DFT results

Compound; Space group; Case; measured; Method; Remark; Result
LuPt2Ni; P4/mmm; -; -; WC; -; "DOS within ~0.2 eV of EF 0.771 states/eV per atom; mean Fermi velocity ⟨vF⟩ 3.032 10⁵ m/s; spin polarization near EF -37.51 %; maximum local spin moment 0.365 Bohr magnetons"
Mg4SrO5; C2/m, No. 12; biaxially strained by +1.5% in the (001) plane; -; HSE06; -; calculated Eg (direct) 5.003 eV
TiV4Mo; F-43m; -; -; HSEsol; -; DOS within ~0.2 eV of EF 1.331 states/eV per atom
pyrite-type zinc dioxide; -; under uniaxial strain of +1.5% in the [111] direction; ZnO2 (Pa-3): band gap = 4.6 eV (nanostructure, optical absorption); mTASK; -; calculated electronic band gap 3.97 eV
Ga4Te2SeS; R3m, No. 160; -; -; HSE06+D3(BJ); -; min. optical phonon freq. at Γ (imag. as negative) 24.46 cm-1
TaLaCa2O6; R-3, No. 148; -; -; LDA; doubtful: it includes the strain energy of another functional's geometry; formation enthalpy -3.42 eV atom⁻¹
CuPt7; Fm-3m, No. 225; biaxially strained by +2% in the (001) plane; -; r²SCAN; -; "DOS within ~0.2 eV of EF 1.229 states/eV per atom; strain energy per atom 9.260 meV/atom; direction-averaged in-plane stress σip (positive for tension) 4.811 GPa"
C17H10N5O8Se4; P-1, No. 2; -; -; LDA; -; reciprocal of the direction-averaged inverse hole effective mass 2.354 m0
PtCs2TeO6; P-3m1, No. 164; -; -; PET-OMAD-S (machine-learned potential); -; bulk modulus B0 33 GPa
SnZnTm; P6_3/mmc, No. 194; -; -; MACE-MPA-0 (machine-learned potential); -; average volume per atom 22.2 Å^3/atom
Ba2PdS; P4/mmm; -; -; RPA@r²SCAN; -; ΔE relative to the R-3m configuration -6.779 meV/atom
GaMnTa; I4mm, No. 107; -; -; PBEsol; -; net magnetic moment μ 0.22 μB per atom
SnNiAu2; R3m, No. 160; under +1.8% shear between [1-100] and [0001]; -; r²SCAN+SOC; -; "DOS within ~0.2 eV of EF 0.530 states/eV per atom; mean Fermi velocity ⟨vF⟩ 6.369 10⁵ m/s"
Zn5SeTe4; I-4, No. 82; -; -; PBEsol; -; effective mass of electrons 0.08 m0
AlIn4N4Sb; R3m, No. 160; biaxially strained by +2% in the (0001) plane; -; r²SCAN+D4; -; DOS within ~0.2 eV of EF 0.139 states/eV per atom
Hf4Se2TeS5; Cm, No. 8; -; -; SCAN+rVV10; -; effective mass of electrons 0.42 m0
K3GaH2F4; C2/m; -; -; vdW-DF-C09; -; calculated electronic band gap 5.51 eV
Ag2Mn3Rh; Pm, No. 6; -; -; PET-OMat-S (machine-learned potential); doubtful; min. optical phonon freq. at Γ (imag. as negative) 66.89 cm-1
chalcopyrite-type CuPN2; -; under uniaxial strain of -0.8% in the [001] direction; -; PBEsol; -; calculated electronic band gap 1.74 eV
Nb5Se3S; Cm, No. 8; -; -; MACE-MPA-0 (machine-learned potential); -; min. optical phonon freq. at Γ (imag. as negative) 79.30 cm-1
CAl4Br6O; R3m, No. 160; -; -; rVV10; -; "ρ 2.889 g cm⁻³; average distance from each atom to its closest neighbor 2.099 Å; a-axis lattice constant 12.80 Å; cell length c 7.482 Å; average distance from the Br site to the atoms in its nearest-neighbour shell 2.331 Å"
AlSbSe; P2_1/m, No. 11; -; -; r²SCAN+D3(BJ); -; average distance from the Sb site to its 3 nearest neighbors 2.779 Å
Y6P3As2Bi; C2/m, No. 12; fixed La6P3As2Bi cell; -; BEEF-vdW; -; DOS within ~0.4 eV of EF 0.122 states/eV per atom
Zn3Ag4MgCa2; P-4m2, No. 115; -; -; HSE06; -; average volume per atom 21.5 Å^3/atom
Ni2Mn3Y; P6/mmm, No. 191; -; -; PET-OMat-S (machine-learned potential); "not the ground state; without LO-TO splitting"; top zone-centre optical mode 285 cm-1
AlCu6Ge; P4/mmm, No. 123; fixed Cu6InGe cell; -; PBEsol; -; DOS within ~0.2 eV of EF 0.315 states/eV per atom
AgGaTe2; I-42d; +0.5% biaxial strain in the (001) plane; unstrained AgGaTe2 (chalcopyrite, I-42d): band gap = 1.32 eV (direct); HSE06; -; "calculated Eg (direct) 1.175 eV; reciprocal of the direction-averaged inverse hole effective mass 0.210 m0; strain energy per atom 0.218 meV/atom; direction-averaged in-plane stress σip (positive for tension) 0.245 GPa"
PbIn2Ca; P4/mmm, No. 123; -; -; PBEsol; -; Debye temperature from elastic constants 177.3 K
BiSb3P4Te4; P1; -; -; B3PW91; -; calculated electronic band gap 0.97 eV
Zn2SnSiBi4; I-4, No. 82; -; -; WC; -; DOS within ~0.2 eV of EF 0.078 states/eV per atom
BiUTe; P4/nmm, No. 129; -; saturation moment per atom = 0.7333 μB (single crystal, along c, 2 K, VSM magnetisation against field); PBEsol; -; net magnetic moment μ 0.89 μB per atom
Li3PO4 (lithium orthophosphate); P-43m, No. 215; -; Li3PO4 (lithiophosphate, Pmn21): refractive index = 1.55 (at 589 nm, least principal value); PBEsol; -; "photon energy at which the absorption coefficient reaches 10 μm⁻¹ 6.832 eV; R at 589 nm 6.233 %; n(589 nm) 1.665; k at 589 nm 0.000; n(193 nm) 2.010; k at 193 nm 0.019"